Computed values

ilmenite-type CaSnO3
functional: DD-RSH-CAM
bandgap calculated with the DD-RSH-CAM functional: 6.39 eV
expt.: band gap 4.4 eV (powder, optical absorption)

wurtzite ZnS in P63mc, interstitial Ag
functional: r2SCAN, against HSE06's band edges
donor level below the CBM: 0.30 eV
deepest defect energy level (above the VBM or below the CBM, whichever is closer): 0.30 eV

Be1 Si1 Zr2 in P21/m, no. 11, (1 0 -1) surface plane
functional: RPBE
E_ads(H) from RPBE: -0.48 eV
OH adsorption energy (RPBE): -1.549 eV
RPBE adsorption energy of H relative to that of OH: 1.07 eV

Sc1 Te2 Tl1 in R-3m, no. 166
functional: r2SCAN meta-GGA
net magnetic moment μ: 0.0 μB per atom

Co2 Dy2 In1 in Cmmm, no. 65, (0 1 0) surface plane
functional: r2SCAN meta-GGA
surface energy: 1.1 J m⁻²

Ga1 S6 Sm3 in Cmc21, no. 36
functional: HSE06 hybrid DFT
remark: 4f levels left out
theoretical Eg^dir: 3.02 eV
theoretical band-gap energy (incl. SOC): 2.94 eV

AgCd2GaS4 in Pmn21, (010) surface
functional: HSE06, as a correction to r2SCAN+rVV10
ionization energy I from DFT-HSE06: 6.66 eV
electron affinity χ calculated with HSE06: 4.35 eV

Al24 Nb1 O48 Y7 in P1, no. 1
functional: r2SCAN meta-GGA
incompressibility: 171 GPa

SrPd4Bi2 in P42/mnm
functional: r2SCAN meta-GGA
crystallographic density Dx: 10.30 g/cm³
energy above the convex hull of competing phases: 37 meV atom⁻¹
cohesive energy: 3.72 eV per atom
electronic DOS g(EF): 0.41 per eV per atom

Nb2C in Pnma
functional: r2SCAN+rVV10
incompressibility: 243 GPa

Al2 S3 in R-3c, no. 167
functional: r2SCAN+rVV10
shear modulus: 60 GPa
Young's modulus of elasticity: 153 GPa

Al2 O6 Sr3 in R-3m, no. 166
functional: r2SCAN meta-GGA
theoretical E_gap: 4.0 eV
expt.: Al2 O6 Sr3 (Pa-3): band gap 6.3 eV

Be2 Te3 Zn1 in Imm2, no. 44
functional: r2SCAN+rVV10
crystallographic density Dx: 5.34 g/cm³
energy above the convex hull of competing phases: 9 meV atom⁻¹
cohesive energy: 3.30 eV per atom

Au1 Bi1 O2 in Cmcm, no. 63
functional: r2SCAN meta-GGA
remark: without LO-TO splitting
highest phonon wavenumber at q = 0 (without LO–TO splitting): 666 1/cm

alpha-GdC2
functional: r2SCAN meta-GGA
crystallographic density Dx: 6.93 g/cm³
energy above the convex hull of competing phases: 31 meV atom⁻¹
cohesive energy: 6.73 eV per atom
electronic DOS g(EF): 0.26 per eV per atom
expt.: density 6.93 g/cm³ (CaC2 type)

Cd1 In2 N4 Si1 in I-42m, no. 121
functional: r2SCAN meta-GGA
incompressibility: 162 GPa

Au4 Pd4 Zr1 in I4/mmm, no. 139, (1 1 0) surface plane
functional: RPBE
E_ads(H) from RPBE: 0.09 eV

Pd4 Si1 Zn1 in Pnma, no. 62, (2 1 0) surface plane
functional: RPBE
surface energy: 1.1 J m⁻²

O1 P1 Y1 Zn1 in R-3m, no. 166
functional: HSE06 hybrid DFT
theoretical Eg^dir: 2.12 eV
theoretical band-gap energy (incl. SOC): 2.04 eV

Ca2 In2 O5 in Pnma, no. 62
functional: HSE06 hybrid DFT
theoretical Eg^dir: 2.71 eV
theoretical band-gap energy (incl. SOC): 2.71 eV
crystallographic density Dx: 5.06 g/cm³
energy above the convex hull of competing phases: 55 meV atom⁻¹

Al1 Fe2 Tb1 in P-3m1, no. 164
functional: r2SCAN meta-GGA
remark: 4f moments left out
net magnetic moment μ: 1.1 μB per atom

O4 Pb1 Zr1 in P2/c, no. 13, (0 1 0) surface plane
functional: r2SCAN+rVV10
surface energy: 1.2 J m⁻²

B1 Mg2 Ni6 in Fm-3m, no. 225
functional: r2SCAN+rVV10
shear modulus: 67 GPa
Young's modulus of elasticity: 177 GPa

In3 Te4 in R-3m, no. 166, Li at an interstitial site
functional: r2SCAN+rVV10
binding energy of a single interstitial Li atom: 1.53 eV
single-Li insertion potential: 1.53 V
lattice volume expansion due to a single lithium interstitial: 12.0 Å³
total magnetic moment of the cell with one extra Li atom relative to the pristine cell: 0.00 μ_B